TaN (P63/mmc): calculated and measured properties

Lattice constant c. Calculations give 5.641 Å with DFT-PBE, 5.821 Å with DFT (LDA), 5.86 Å with DFT-PBEsol and 5.645 Å with DFT-r2SCAN. Experiment gives 4.918 Å (diffraction).

Volume. Calculations give 10.93 Å³/atom with SevenNet-0 (machine-learned potential), 10.58 Å³/atom with r2SCAN+SOC, 10.76 Å³/atom with DFT-PBE, 10.75 Å³/atom with r2SCAN+rVV10, 10.8 Å³/atom with BEEF-vdW, 10.49 Å³/atom with DFT-HSE06, 10.61 Å³/atom with SG4, 10.36 Å³/atom with DFT (LDA), 10.91 Å³/atom with LAK, 10.54 Å³/atom with HISS+SOC, 10.65 Å³/atom with rev-vdW-DF2, 10.65 Å³/atom with DFT-r2SCAN, 10.56 Å³/atom with DFT-PBEsol and 11.08 Å³/atom with RPBE. In the lab it is 9.89 Å³/atom (diffraction).

Lattice constant a. Calculations give 2.872 Å with DFT (LDA), 2.948 Å with DFT-r2SCAN, 2.892 Å with DFT-PBEsol and 2.92 Å with DFT-PBE. Measurements give 3.048 Å (diffraction).